DFT results

As measured, CuGaO2 (R-3m) has a volume of 11.32 Å³/atom (diffraction).
Q: What does DFT (PBEsol) give for 2H-copper gallium oxide?
A: The volume is 10.9 Å³/atom.